Computed values

FePtNi10 (space group C2/m) (-1.6% uniaxial strain along [010]) was studied in HISS, where its density of states within about 0.4 eV of the Fermi level equals 0.184 states/eV per atom, its spin polarisation near the Fermi level equals 5.27 %, its largest spin moment on one atom equals 3.490 μB, its energy relative to the unstrained cell equals 1.079 meV/atom and its uniaxial stress, positive in tension equals -2.032 GPa.
Within DFT-HSE06, Nb6Mo3W (space group Amm2) is found to have a density of states within about 0.4 eV of the Fermi level of 0.720 states/eV per atom and an energy of mixing from Nb3Mo2 and Nb3W2 in the I4/mmm structure of 0.983 meV/atom.
Within DFT-HSE06, V2Nb3 (space group #69) (remark: doubtful: it relaxed to a cell whose proportions differ from the given one's by over 8%) is found to have a density of states within about 0.4 eV of the Fermi level of 1.078 states/eV per atom and a highest zone-centre vibration of the computed cell of 255.0 cm⁻¹.
Within DFT-HSE06, AlB2-type manganese diboride (uniaxial [1-100] strain of +1.5%) is found to have a density of states within about 0.4 eV of the Fermi level of 0.086 states/eV per atom, a highest zone-centre vibration of the computed cell of 922.9 cm⁻¹, a largest spin moment on one atom of 3.637 μB, an energy relative to the unstrained cell of 2.700 meV/atom and a uniaxial stress, positive in tension of 7.036 GPa. In experiments on unstrained MnB2 (P6/mmm), the ordered moment is 2.6 μB (powder, for Mn, neutron diffraction).
Within DFT-PBEsol, Zn2Sr (space group #65) (remark: doubtful: the cell's symmetry or starting geometry may have kept it from a lower structure) is found to have a density of states within about 0.4 eV of the Fermi level of 0.698 states/eV per atom, a Drude plasma energy (mean over directions) of 5.946 eV and a resistivity times mean free path, ρλ (mean over directions) of 10.12 10⁻¹⁶ Ω m².
Pd2In3Mg2Sr (space group #8) was studied in DFT-r2SCAN, where its density of states within about 0.4 eV of the Fermi level equals 0.420 states/eV per atom, its highest zone-centre vibration of the computed cell equals 332.3 cm⁻¹ and its energy of mixing from SrMg5Pd2 and SrIn5Pd2 in the Immm structure equals -69.82 meV/atom.
Within DFT-HSE06, Sn2InMg9 (space group #123) is found to have a density of states within about 0.4 eV of the Fermi level of 0.324 states/eV per atom.
MoTi3N2 (space group #74) was studied in HSE12+SOC, where its density of states within about 0.4 eV of the Fermi level equals 0.400 states/eV per atom.
PtCoCuAl2 (space group Cm) was studied in DFT-HSE06, where its density of states within about 0.4 eV of the Fermi level equals 0.461 states/eV per atom.
Within r2SCAN-L, Mo3TiS6Te2 (space group #156) is found to have a density of states within about 0.4 eV of the Fermi level of 0.188 states/eV per atom.
Within MS0, Al6RhRu5 (space group #123) is found to have a density of states within about 0.4 eV of the Fermi level of 0.633 states/eV per atom.
Within DFT (LDA), Mo2Ge (space group #162) (remark: doubtful: it relaxed to a cell whose proportions differ from the given one's by over 8%) is found to have a density of states within about 0.4 eV of the Fermi level of 0.592 states/eV per atom.